At the PET-MAD-S 1.6 (machine-learned potential) level, W₂IrRu (space group Cmmm, #65) (remark: without LO-TO splitting) shows a maximum zone-center phonon frequency (no LO-TO splitting) of 212 cm-1.

At the HISS level, Zr₂AgIn (space group Pmmm, #47) (remark: without LO-TO splitting) shows a maximum zone-center phonon frequency (no LO-TO splitting) of 222 cm-1.

According to PBEsol, Bi2ScAlO6 (space group R3) (+1.5% biaxial strain in the (0001) plane) (remark: without LO-TO splitting) has a maximum zone-center phonon frequency (no LO-TO splitting) of 670 cm-1.

At the r2SCAN level, barium yttrium oxide (BaY₂O₄) (space group Fd3̄m, #227) (+0.75% equibiaxial strain in (110)) (remark: without LO-TO splitting) shows a maximum zone-center phonon frequency (no LO-TO splitting) of 560 cm-1.

At the PBEsol level, cadmium(II) oxide (CdO) (space group I4/m, #87) (remark: without LO-TO splitting) shows a maximum zone-center phonon frequency (no LO-TO splitting) of 540 cm-1. When CdO (rocksalt, Fm-3m) is measured, the highest zone-centre phonon is 262 cm⁻¹ (infrared measurements).

According to r2SCAN, V₂Pd₈NiRu (space group C2/m, #12) (uniaxially strained by +2.4% along [010], zero transverse strain) (remark: without LO-TO splitting) has a maximum zone-center phonon frequency (no LO-TO splitting) of 233 cm-1.

At the LDA level, P2Se (space group P21/m) (-0.75% biaxial strain in the (001) plane) (remark: without LO-TO splitting) shows a maximum zone-center phonon frequency (no LO-TO splitting) of 458 cm-1.

At the r2SCAN level, indium(III) nitride (InN) (uniaxially strained by -2.4% along [112̄0], zero transverse strain) (remark: without LO-TO splitting) shows a maximum zone-center phonon frequency (no LO-TO splitting) of 593 cm-1. Experimentally, InN (F-43m) has a highest zone-centre phonon of 457 cm⁻¹ (film, Raman scattering).

At the HISS level, TiRh₅ (space group Cmmm, #65) (remark: without LO-TO splitting) shows a maximum zone-center phonon frequency (no LO-TO splitting) of 277 cm-1.

According to PET-OMat-S (machine-learned potential), Sc₂Ir₃Ga (space group R3̄m, #166) (remark: without LO-TO splitting) has a maximum zone-center phonon frequency (no LO-TO splitting) of 321 cm-1.

According to MACE-MPA-0 (machine-learned potential), MoAu₃ (space group R3̄m, #166) (same cell size and shape as MoPd₃) (remark: without LO-TO splitting) has a maximum zone-center phonon frequency (no LO-TO splitting) of 240 cm-1.

According to PET-MAD-S 1.6 (machine-learned potential), FrCsAgAlCl6 (space group F-43m) (remark: without LO-TO splitting) has a maximum zone-center phonon frequency (no LO-TO splitting) of 300 cm-1.

At the PET-OMat-S (machine-learned potential) level, δ′-dititanium nitride (+2% (001) biaxial strain, out-of-plane dimension fixed) (remark: without LO-TO splitting) shows a maximum zone-center phonon frequency (no LO-TO splitting) of 599 cm-1.

At the HSE06 level, Hf₂N₂O (space group I4/mmm, #139) (remark: without LO-TO splitting) shows a maximum zone-center phonon frequency (no LO-TO splitting) of 802 cm-1.

At the PBEsol level, BaPO₃ (space group C2/m, #12) (remark: doubtful: it relaxed to a cell whose proportions differ from the given one's by over 8%; without LO-TO splitting) shows a maximum zone-center phonon frequency (no LO-TO splitting) of 697 cm-1.

At the r2SCAN level, Mg2STe (space group P3m1) (-3% uniaxial strain along [0001]) (remark: without LO-TO splitting) shows a maximum zone-center phonon frequency (no LO-TO splitting) of 378 cm-1.

At the rVV10 level, BiSb3STe5 (space group Pm) (remark: doubtful: differences from other cells or methods may come from unequal k-meshes, smearings or other settings; without LO-TO splitting) shows a maximum zone-center phonon frequency (no LO-TO splitting) of 165 cm-1.

According to PBEsol, VAu₅ (space group P4/mmm, #123) (remark: not the ground state; doubtful; without LO-TO splitting) has a maximum zone-center phonon frequency (no LO-TO splitting) of 247 cm-1.

According to PBEsol, SrTiN₂ (space group P4/nmm, #129) (remark: without LO-TO splitting) has a maximum zone-center phonon frequency (no LO-TO splitting) of 811 cm-1.

At the HSE06 level, Heusler TiNi₂Al (remark: without LO-TO splitting) shows a maximum zone-center phonon frequency (no LO-TO splitting) of 325 cm-1.

According to SevenNet-l3i5 (machine-learned potential), Bi₂CrAlO₆ (space group R3, #146) (remark: without LO-TO splitting) has a maximum zone-center phonon frequency (no LO-TO splitting) of 666 cm-1.

At the HSE06 level, KNa₂TlBrCl₃ (space group Pm, #6) (remark: without LO-TO splitting) shows a maximum zone-center phonon frequency (no LO-TO splitting) of 166 cm-1.

At the HSEsol level, LaCu2Sn3 (space group P6/mmm) (on the lattice of LaCu2Ga3) (remark: without LO-TO splitting) shows a maximum zone-center phonon frequency (no LO-TO splitting) of 356 cm-1.

At the PBEsol level, Ti₃Ga₅ (space group Pmmm, #47) (remark: without LO-TO splitting) shows a maximum zone-center phonon frequency (no LO-TO splitting) of 306 cm-1.

At the GFN1-xTB (tight binding) level, PbSiGe₆ (space group I4̄, #82) (+2% equibiaxial strain in (001)) (remark: without LO-TO splitting) shows a maximum zone-center phonon frequency (no LO-TO splitting) of 265 cm-1.

At the PBEsol level, FeSnF6 (space group R-3) (remark: without LO-TO splitting) shows a maximum zone-center phonon frequency (no LO-TO splitting) of 482 cm-1.

At the SevenNet-0 (machine-learned potential) level, CsCo₂P₂ (space group I4/mmm, #139) (remark: without LO-TO splitting) shows a maximum zone-center phonon frequency (no LO-TO splitting) of 348 cm-1.

At the r2SCAN level, ε1-copper germanide (space group Pmmn, #59) (+3% equibiaxial strain in (010)) (remark: without LO-TO splitting) shows a maximum zone-center phonon frequency (no LO-TO splitting) of 212 cm-1.

At the r2SCAN level, Cu₂ScAlSe₄ (space group I4̄2m, #121) (+1% equibiaxial strain in (001)) (remark: without LO-TO splitting) shows a maximum zone-center phonon frequency (no LO-TO splitting) of 347 cm-1.

According to PET-OMat-S (machine-learned potential), HfPdAgSn (space group F4̄3m, #216) (remark: without LO-TO splitting) has a maximum zone-center phonon frequency (no LO-TO splitting) of 129 cm-1.

According to MACE-MPA-0 (machine-learned potential), AgNi2VS4 (space group P-42m) (-1.2% uniaxial strain along [110]) (remark: without LO-TO splitting) has a maximum zone-center phonon frequency (no LO-TO splitting) of 368 cm-1.

At the PBEsol level, CdNbAu₂ (space group P4/mmm, #123) (remark: without LO-TO splitting) shows a maximum zone-center phonon frequency (no LO-TO splitting) of 191 cm-1.